Task: estimate the r2SCAN+rVV10 result for Cs2 F6 Hg1 Pd1 (No. 139).
Answer: volume 18.7 Å³/atom

Q: What does HSE06 give for Ag2 As1 Rb1 S4 (No. 121)?
A: The calculated least direct gap is 2.25 eV.

Task: estimate the r2SCAN+rVV10 result for I1 Mo1 Se1 (No. 216).
Answer: volume 24.3 Å³/atom

Task: estimate the r2SCAN result for the (113) facet of B2 Mo1 Nb1 (No. 38).
Answer: surface energy 3.23 J/m2

Task: estimate the HSE06 result for cubic perovskite TlMnCl3.
Answer: calculated band gap 5.03 eV

Task: estimate the r2SCAN result for La2 O6 S1 (No. 121).
Answer: net moment 0.00 μB/atom

Task: estimate the RPBE against the same structure result for cubic ScF3 (compare: structure).
Answer: energy in RPBE above the lower structure in its try's report -135 meV per atom

Task: estimate the r2SCAN result for CdZnF4 (I41/amd).
Answer: energy of formation -2.46 eV/atom

Task: estimate the r2SCAN result for Be1 Cu4 Sc1 (No. 186).
Answer: density 6.83 g/cm³, energy above competing phases 9 meV/atom, cohesive energy 4.10 eV/atom and states at Fermi level 0.44 per eV per atom

Task: estimate the r2SCAN result for Cs1 F6 K1 Tl2 (No. 225).
Answer: volume 20.5 Å³/atom

Q: What does r2SCAN give for Cu4 Rb1 S3 (No. 123)?
A: The energy of formation is -0.52 eV/atom.

Experimentally, CsH5O3 (Pca21) has a volume of 11.31 Å³/atom (diffraction).
Task: estimate the r2SCAN result for CsOH·2H2O (No. 99).
Answer: volume 11.2 Å³/atom